First-principles data

| compound | symmetry | case | theory | remark | magnetization M [μB/atom] | lab value |
|---|---|---|---|---|---|---|
| NaMn8O13 | R-3 | - | r²SCAN | - | 1.41 | - |
| Fe3C | Pnma, no. 62 | - | PW91 | - | 1.25 | saturation moment per atom = 1.2 μB (cementite, 291 K, average per Fe atom at 18 C) |
| Cu2V2O7 | C2/m, no. 12 | - | LDA+U | doubtful | 0.18 | - |
| Re3Co5 | Pmm2 | +1.2% biaxial strain in the (010) plane | GGA-PBEsol | - | 0.60 | - |
| Rh21Pd6Ni | P4mm | - | GGA-PBE | - | 0.07 | - |
| TaFePb2Si2 | C2/m, no. 12 | - | r²SCAN | - | 0.39 | - |
| Co2Pd2Mn | R3m | - | revTPSS | - | 1.55 | - |
| Fe6PtNi | P4/mmm, no. 123 | uniaxial strain ε = -0.75% along [110] | GGA-PBEsol | - | 2.11 | - |
| In2Mn2N3Cl3 | P-6m2, no. 187 | - | r²SCAN | - | 0.70 | - |
| CuFeSeTe | Pmm2, no. 25 | - | r²SCAN | - | 0.00 | - |
| AgMoO3 | Pm-3m | on the lattice of AgNbO3 | r²SCAN | - | 0.07 | - |
| Pb2V2Te5 | P-3m1, no. 164 | - | rVV10 | - | 0.46 | - |
| Fe | Fm-3m | - | GGA-PBEsol | doubtful | 0.45 | Fe (α, bcc, Im-3m): saturation moment per atom = 2.216 μB |
| CuCrS2 | R3m, no. 160 | - | revPBE | - | 0.75 | - |
| MgCr4S8 | R3m, no. 160 | uniaxially strained by +4.5% along [11-20], zero transverse strain | GGA-PBE | - | 0.77 | - |
| cubic BaFeO3 | Pm-3m | - | MS2 | - | 0.71 | saturation moment per atom = 0.7 μB (cubic perovskite, powder, in a saturating field, magnetisation) |